Simulation summary

Formula  Symmetry  Case  Functional  Cell volume per atom [A^3/atom]  measured
TiAuAl  I4mm  -  r2SCAN  16.2  -
Fr6Te2SeS  P3  -  r2SCAN+rVV10  48.3  -
Si13C  #119  -  PET-OMat-S (machine-learned potential)  18.8  -
intermetallic TaNb2Mn  #71  -  r2SCAN+rVV10  16.0  -
intermetallic TaAgZnIn  #99  -  r2SCAN  17.4  -
L12 TiIr3  -  -  TM  14.2  volume 14.21 Å³/atom (diffraction)
intermetallic Ca2AgAu5Ga4  #71  -  r2SCAN  19.4  -
Cd4Zn2Se5Te  #156  at a pressure of 1 GPa  PBEsol  26.6  -
ZrPdAuSn  F-43m  -  PBEsol  18.4  -
Al2PAs  #156  -  r2SCAN  21.6  -
Zr2TaRh  P4/mmm  -  LAK  19.9  -
MgAgZn2  I4/mmm  -  HSE06  16.6  -